{"formula": "W3MoO12", "sg": "P4mm", "case": "ε_biax = +1.5% in the (001) plane", "xc": "DFT (PBEsol)", "unit cell dimension a [Å]": 5.400, "unit cell dimension c [Å]": 7.785, "density ρ [g/cm³]": 6.139, "⟨d_NN⟩ [Å]": 1.843, "shortest center-to-vertex distance in the Mo coordination polyhedron [Å]": 1.744, "longest Mo–neighbour distance in the first coordination sphere [Å]": 1.916}
{"formula": "Cd4ZnO5", "sg": "R-3m", "case": "+0.8% biaxial strain in the (0001) plane", "xc": "DFT (PBEsol)", "unit cell dimension a [Å]": 3.286, "unit cell dimension c [Å]": 39.94, "density ρ [g/cm³]": 7.940, "⟨d_NN⟩ [Å]": 2.301, "shortest center-to-vertex distance in the Zn coordination polyhedron [Å]": 2.202, "longest Zn–neighbour distance in the first coordination sphere [Å]": 2.202}
{"formula": "cubic perovskite YAlO3", "sg": "Pm-3m", "xc": "DFT (PBEsol)", "unit cell dimension a [Å]": 3.673, "density ρ [g/cm³]": 5.494, "⟨d_NN⟩ [Å]": 1.988, "minimum distance from Al to any other atom [Å]": 1.836, "lab value": "YAlO3 (perovskite, Pnma): density 5.37 g/cm³ (single crystal)"}
{"formula": "Sn5Si3", "sg": "P1", "xc": "DFT (PBEsol)", "unit cell dimension a [Å]": 6.199, "lattice parameter b [Å]": 6.491, "unit cell dimension c [Å]": 6.506, "density ρ [g/cm³]": 5.505, "⟨d_NN⟩ [Å]": 2.553, "shortest center-to-vertex distance in the Sn coordination polyhedron [Å]": 2.594}
{"formula": "ScAlN2", "sg": "P3m1", "case": "at 8 GPa", "xc": "DFT (PBE)", "unit cell dimension a [Å]": 3.303, "unit cell dimension c [Å]": 5.080, "density ρ [g/cm³]": 3.458, "⟨d_NN⟩ [Å]": 1.926, "shortest center-to-vertex distance in the Sc coordination polyhedron [Å]": 2.004, "longest Sc–neighbour distance in the first coordination sphere [Å]": 2.134}
{"formula": "Ge2N2O", "sg": "Cmc21", "case": "+3% biaxial strain in the (001) plane", "xc": "DFT (PBE)", "unit cell dimension a [Å]": 9.743, "lattice parameter b [Å]": 6.025, "unit cell dimension c [Å]": 5.153, "density ρ [g/cm³]": 4.156, "⟨d_NN⟩ [Å]": 1.825, "shortest center-to-vertex distance in the Ge coordination polyhedron [Å]": 1.807, "lab value": "Ge2N2O (Cmc21): a = 9.312, b = 5.755, c = 5.105 Å (time-of-flight neutron diffraction, on the paper's own axes)"}
{"formula": "In4Se3S", "sg": "P3m1", "xc": "PBE+D3(BJ)", "unit cell dimension a [Å]": 3.983, "unit cell dimension c [Å]": 16.56, "density ρ [g/cm³]": 5.316, "⟨d_NN⟩ [Å]": 2.623}
{"formula": "Rb4FeSbCl12", "sg": "P4/mmm", "xc": "DFT (PBE)", "unit cell dimension a [Å]": 7.262, "unit cell dimension c [Å]": 10.62, "density ρ [g/cm³]": 2.803, "⟨d_NN⟩ [Å]": 2.635, "shortest center-to-vertex distance in the Cl coordination polyhedron [Å]": 2.411, "longest Cl–neighbour distance in the first coordination sphere [Å]": 2.429}
{"formula": "La2TiO5", "sg": "Pnma", "case": "ε_biax = +2% in the (001) plane", "xc": "DFT (PBEsol)", "unit cell dimension a [Å]": 11.18, "lattice parameter b [Å]": 3.980, "unit cell dimension c [Å]": 11.08, "density ρ [g/cm³]": 5.467, "⟨d_NN⟩ [Å]": 2.059, "shortest center-to-vertex distance in the La coordination polyhedron [Å]": 2.341, "lab value": "La2TiO5 (Pnma): a = 11.009, b = 3.943, c = 11.406 Å (diffraction, on the paper's own axes); unstrained La2TiO5 (Pnma): density 5500 kg/m³, or 5.5 g/cm³"}
{"formula": "MoWO5", "sg": "Fmm2", "xc": "DFT (PBEsol)", "unit cell dimension a [Å]": 7.376, "lattice parameter b [Å]": 7.385, "unit cell dimension c [Å]": 9.036, "density ρ [g/cm³]": 4.855, "⟨d_NN⟩ [Å]": 1.865}
{"formula": "MgCdHgSe3", "sg": "P3m1", "xc": "r2SCAN meta-GGA", "unit cell dimension a [Å]": 4.313, "unit cell dimension c [Å]": 10.51, "density ρ [g/cm³]": 5.630, "⟨d_NN⟩ [Å]": 2.620, "shortest center-to-vertex distance in the Cd coordination polyhedron [Å]": 2.652, "longest Cd–neighbour distance in the first coordination sphere [Å]": 2.656}
{"formula": "Ta3NbO10", "sg": "Amm2", "case": "ε_biax = -2.4% in the (001) plane", "xc": "DFT (PBEsol)", "unit cell dimension a [Å]": 6.960, "lattice parameter b [Å]": 6.974, "unit cell dimension c [Å]": 9.626, "density ρ [g/cm³]": 5.657, "⟨d_NN⟩ [Å]": 1.859, "longest O–neighbour distance in the first coordination sphere [Å]": 1.976}